First-principles data

compound & space group & system & theory & remark & result & experimental value \\
\hline
Se & Pbam & - & GGA-PBEsol & doubtful: it includes the strain energy of another functional's geometry & energy per atom referenced to the P3121 structure 93.62 meV/atom & - \\
CuBiTe2 & P3m1 & - & r2SCAN meta-GGA & - & DOS near E_F (about ±0.2 eV) 0.372 states/eV per atom; Fermi-surface average of v_F 4.091 10⁵ m/s & - \\
SiGe₅N₈ & Pm & under biaxial strain of -2.4% in the (001) plane & GGA-PBEsol & - & V/N 11.9 Å³/atom & - \\
SnSi₃ & P3m1 & under biaxial strain of +1.6% in the (0001) plane & GGA-PBE & - & a-axis lattice constant 4.120 Å; cell length c 6.693 Å; crystal density 3.425 g/cm^3; nearest-neighbor distance averaged over all atoms 2.453 Å; shortest Si–neighbor distance in the first coordination shell 2.380 Å; longest Si–X distance (X = first-shell neighbor) 2.633 Å & - \\
CoB & Pnma & under biaxial strain of -1.5% in the (001) plane & CHGNet 0.3.0 (machine-learned potential) & - & elastic strain energy 3.212 meV/atom; mean in-plane normal stress in the tension-positive convention -4.231 GPa & - \\
BaSe3 & P-421m & +2.25% biaxial strain in the (001) plane & vdW-DF-cx & - & elastic strain energy 6.897 meV/atom; mean in-plane normal stress in the tension-positive convention 1.784 GPa & - \\
Nb₂O₅ & Pbam & [010] axis strained uniaxially by +1% & GGA-PBEsol & - & V/N 17.4 Å³/atom & unstrained Nb2O5 (C2/c): volume 11.91 Å³/atom (diffraction) \\
α-quartz SiO₂ & - & under biaxial strain of +1% in the (0001) plane & GGA-PBEsol & - & V/N 13.1 Å³/atom & unstrained SiO2 (P3221): volume 13.03 Å³/atom (diffraction) \\
Li2AgIn & Fm-3m & - & GGA-PBEsol & without LO-TO splitting & highest-frequency Γ mode without LO–TO splitting 371 cm^-1 & - \\
SnGeSiN₄ & Pm & - & PET-OMAD-S+D3(BJ) (machine-learned potential) & - & heat of formation -0.43 eV/atom & - \\
ZrTe₂ & P3̄m1 & under biaxial strain of +3% in the (0001) plane & PBE+D3(BJ) & - & V/N 29.7 Å³/atom & - \\
HfS₂ & - & ultrathin sheet, biaxially strained in plane by +1.5% & HSE06 hybrid DFT & - & electron affinity 4.80 eV & - \\
OsIrSe4 & P2/m & - & optB88-vdW & - & DOS near E_F (about ±0.2 eV) 1.003 states/eV per atom & - \\
WC-type MoN & P6̄m2 & under biaxial strain of +3% in the (0001) plane & GGA-PBEsol & - & DOS near E_F (about ±0.2 eV) 0.558 states/eV per atom; Fermi-surface average of v_F 6.016 10⁵ m/s; elastic strain energy 34.88 meV/atom; mean in-plane normal stress in the tension-positive convention 18.43 GPa & - \\
YSc₂InN₄ & I4/mmm & +2.25% [110]/[001] shear strain & r2SCAN meta-GGA & without LO-TO splitting & highest-frequency Γ mode without LO–TO splitting 541 cm^-1 & - \\
B5NP4 & Cm & - & GGA-PBEsol & - & heat of formation -0.39 eV/atom & - \\
SiSn & R3m & - & GGA-PBE & doubtful & DOS near E_F (about ±0.2 eV) 0.095 states/eV per atom & - \\
GeBi₂Te₄ & - & ultrathin sheet, biaxially strained in plane by +3% & GGA-PBE & without LO-TO splitting & highest-frequency Γ mode without LO–TO splitting 137 cm^-1 & - \\
TaMo & Cmmm & +1.2% [100]/[010] shear strain & EAM (force field) & without LO-TO splitting & highest-frequency Γ mode without LO–TO splitting 224 cm^-1 & - \\
Y₃AlO₆ & R3 & - & GGA-PBEsol & doubtful & harmonic average of the effective mass of holes over crystal directions 2.181 mₑ & - \\
Ge₃Si & C2/m & - & DFT-LDA & - & calculated lowest direct band-gap energy E_dir 0.301 eV & - \\
NbMoN₂ & P3̄m1 & - & r2SCAN meta-GGA & - & V/N 10.4 Å³/atom & - \\
GeSiC₂ & P3m1 & - & DFT-LDA & - & V/N 10.9 Å³/atom & - \\
MgZnO₂ & Pmm2 & - & GW (G0W0 from PBEsol) & - & calculated energy band gap 3.17 eV & Mg0.5Zn0.5O (alloy): band gap 4.5 eV (film) \\
Ba₂NbTiO₆ & P4/mmm & - & MACE-MPA-0 (machine-learned potential) & - & G_H 87.57 GPa; VRH Young's modulus 221.8 GPa; Poisson's ratio (Hill) 0.266; isotropic aggregate V_P 6.680 km/s; S-wave velocity of the polycrystalline material 3.771 km/s; Debye temperature (elastic) 520.8 K & - \\
SnZnSe2 & - & sheet & GGA-PBEsol & doubtful & electron affinity 4.95 eV & - \\
RuNiCuAl & P4mm & - & SevenNet-0 (machine-learned potential) & doubtful: it relaxed to a cell whose proportions differ from the given one's by over 8% & elastic stiffness constant C44 82.26 GPa; Poisson's ratio (Hill) 0.393 & - \\
ScAlO₃ & R3̄c & - & GGA-PBEsol & - & electron effective mass 2.08 mₑ & - \\
Cs2PtC2 & P-3m1 & -1.5% biaxial strain in the (10-10) plane & GGA-PBE & - & elastic strain energy 6.556 meV/atom; mean in-plane normal stress in the tension-positive convention -2.278 GPa & - \\
CuAlO₂ & R3̄m & - & GGA-PBE & - & calculated lowest direct band-gap energy E_dir 0.793 eV & - \\
ThB₁₂ & Fm3̄m & at 5 GPa & r2SCAN meta-GGA & - & a-axis lattice constant 7.546 Å; crystal density 5.591 g/cm^3; nearest-neighbor distance averaged over all atoms 1.818 Å; shortest B–neighbor distance in the first coordination shell 1.736 Å; longest B–X distance (X = first-shell neighbor) 1.800 Å; volume change -2.037 % & ThB12 (fcc, Fm-3m) at ambient pressure: a = 7.612 Å \\
BiInSb₄Te₉ & - & ultrathin sheet & GGA-PBEsol & doubtful & electron affinity 4.60 eV & - \\